Crystal & Symmetry & System & Method & Remark & Result & measured \\
\hline
FeB-type HfSi & Pnma, no. 62 & (100) slab, 3.4 Å slab & MACE-MPA-0 (machine-learned potential) & - & γ_surf 2.24 J m⁻² & - \\
B1 GdN & - & (110) slab, 5.2 Å slab & PBEsol & - & largest atomic spin magnetic moment 6.856 μ_B & - \\
MoNb & Cmmm, no. 65 & (100) slab, 6.4 Å slab & AM05 & - & DOS within ~0.2 eV of EF 1.875 states/eV per atom & - \\
wurtzite MgTe & P6_3mc, no. 186 & - & PBE0@PBE & - & theoretical Eg 3.93 eV & band gap 3.49 eV (β, wurtzite, direct) \\
Ge2N8Si3Sn & Pm, no. 6 & - & PET-OMat-S+D3(BJ) (machine-learned potential) & - & GH 77.63 GPa; polycrystalline Young's modulus (Hill) 198.7 GPa; highest Gamma-point phonon wavenumber of the calculated cell 1017 cm^-1; mixing energy relative to SnGe5N8 and SnSi5N8 in the Pm structure 10.64 meV atom⁻¹; Poisson's ratio (Hill) 0.280; empirical Vickers hardness estimate 11.72 GPa & - \\
GeSi2 & P3m1 & As substituting for Si (next to 3 Ge and 1 Si), 1 in 16 & PET-OMat-S (machine-learned potential) & - & substitution energy E_sub 0.26 eV & - \\
orthorhombic F2Pb & - & (010) slab, 7.7 Å slab & PBE0@PBE & - & electron affinity 1.61 eV & - \\
Sn3PtSe7S & Cm & - & HSE06@PBE & - & theoretical Eg 0.78 eV & - \\
Mg2NiSn2Zn & R3m, no. 160 & - & PET-OMat-S (machine-learned potential) & - & E_f -0.21 eV atom⁻¹ & - \\
Al5InP6 & P1, no. 1 & substitutional Ga on the Al site (GaAl) (site 1 of 5), 1 out of 10 & PBE & - & substitution energy E_sub 0.46 eV & - \\
CoSb3 & Im-3 & Ru substituting for Co, 25% Ru & SCAN & - & theoretical energy separation between the highest filled and lowest empty states 0.000 eV & - \\
N5Sc4Y & C2/m, no. 12 & (100) slab, 14.1 Å slab & PBE & - & nearest-neighbor distance averaged over all atoms 2.156 Å; vertical distance between the film's topmost and bottommost nuclei 12.61 Å; shortest nearest-neighbor distance 2.016 Å & - \\
antifluorite Na2S & Fm-3m & neutral Na vacancy, 48-atom cell, S-rich & PBE+D3(BJ) & doubtful: it includes the strain energy of another functional's geometry & E_form 1.42 eV & - \\
Ge2InS5Sb & P3m1, no. 156 & two-dimensional structure, 1 ML & r2SCAN+SOC & doubtful & IP 5.62 eV & - \\
Co3Ni2Si10 & C2/m, no. 12 & - & PBEsol & - & DOS within ~0.4 eV of EF 0.224 states/eV per atom & - \\
ZrS3 & P21/m & under +2% of biaxial strain in the (001) plane & HSE06 & - & theoretical largest spacing between adjacent energy levels near the Fermi level 2.131 eV; theoretical energy separation between the highest filled and lowest empty states 2.131 eV & unstrained ZrS3 (P21/m): band gap 1.91 eV \\
BiSbSeTe2 & R3m, no. 160 & two-dimensional structure, 1 ML & LDA & - & IP 5.18 eV & - \\
YCBr & C2/m & sheet, 1 layer & optB86b-vdW & - & DOS within ~0.2 eV of EF 0.268 states/eV per atom & - \\
hexagonal CdTe & - & (11-20) slab, 11.7 Å slab & PBE & - & electron affinity 3.96 eV & CdTe (F-43m): electron affinity 4.28 eV (p-type) \\
AsBiGaIn & Pmm2, no. 25 & neutral In antisite on the Bi site (InBi), +2.4% biaxial strain in the (100) plane ({100} in the parent tetragonal cell), 32-atom supercell, referenced to the pure elements & PBE & - & E_form 0.22 eV & - \\
CoPdTe4 & P2/m, no. 10 & neutral Co-site vacancy (VCo), 24 atoms/cell & r2SCAN & - & DOS within ~0.4 eV of EF 0.410 states/eV per atom & - \\
LiFeAs & - & (100) film, about 8 Å thick, with Na for the outermost Li & LDA & - & theoretical Eg 0.00 eV & - \\
4H-NbSe2 & - & two-dimensional structure, 5-layer-thick film & MS2 & - & DOS within ~0.2 eV of EF 0.838 states/eV per atom & - \\
HfSiTa & Fmmm, no. 69 & (110) slab, 6.7 Å slab & PBE & - & nearest-neighbor distance averaged over all atoms 2.655 Å; vertical distance between the film's topmost and bottommost nuclei 5.474 Å; shortest nearest-neighbor distance 2.581 Å & - \\